Calculated properties

At the DFT-PBE level, Ga7AlP3As5 in Cm (+1.5% uniaxial strain along [001]) shows an E_strain of 1.656 meV/atom and a uniaxial stress σ (positive in tension) of 1.669 GPa. According to DFT (LDA), a nanosheet of GdLaBr6 has a net magnetization of 0.88 Bohr magnetons per atom. According to PBE+U, PbV3O7 in P21/m has an E_f of -2.31 eV atom⁻¹. At the DFT-PBEsol level, Fe3CoB4 in Pc shows a volume of 7.8 Å³/atom. According to PBE+D3, ordered Sn0.75Si0.25C in P-43m, #215 has a minimum optical phonon frequency ω_min at the Γ point (imaginary modes negative) of 142.2 cm⁻¹. According to DFT-PBE, Y2O2Se in P-3m1 (-2% uniaxial strain along [0001]) has a minimum optical phonon frequency ω_min at the Γ point (imaginary modes negative) of 136.3 cm⁻¹ and an average high-frequency dielectric constant of 5.516. According to DFT-PBE, open-framework Si (Si24) has a bulk modulus B of 78 GPa. Measurements on Si (Cmcm) find a bulk modulus of 91 GPa (powder, synchrotron X-ray diffraction in a diamond anvil cell). At the r²SCAN+rVV10 level, WMoS2Se2 in P-6m2 shows an orientationally averaged effective hole mass (harmonic average) of 0.785 m₀. According to PBEsol+U, Ba2TiTaO6 in P4/mmm, #123 has a computed band gap of 0.00 eV. At the GW (G0W0@LDA) level, ordered Cd0.5Hg0.5BrI in Pmm2, #25 shows a computed smallest direct gap of 2.517 eV. At the DFT (LDA) level, zinc-blende SnC shows a mass density of 6.943 g/cm3, a mean NN distance of 2.165 Å, a lattice constant a of 5.001 Å and an avg. NN distance at the Sn site (4 neighbors) of 2.165 Å. According to hybrid DFT (HSE06), rock-salt NaBr in Fm-3m (+3% biaxial strain in the (001) plane) has a computed band gap of 5.28 eV. In experiments on unstrained NaBr (NaCl structure, Fm-3m), the band gap is 7.5 eV. According to DFT-PBEsol, K2TaNbO6 in P4/mmm (+5.4% shear strain between [001] and [100]) has an E_strain of 11.30 meV/atom and a shear stress τ of 5.284 GPa. At the PBE+D2 level, a nanosheet of InS (in-plane uniaxial ε = -0.8%, ⊥ shortest lattice translation) shows an EA of 4.63 eV. At the DFT-PBEsol level, Sr2RuBiO6 in Fm-3m, #225 (remark: not the ground state) shows a volume of 14.6 Å³/atom. According to DFT (LDA), TaW3Mo2 in Cm, #8 (uniaxial strain ∥ [010]: -1%) has a volume of 15.5 Å³/atom.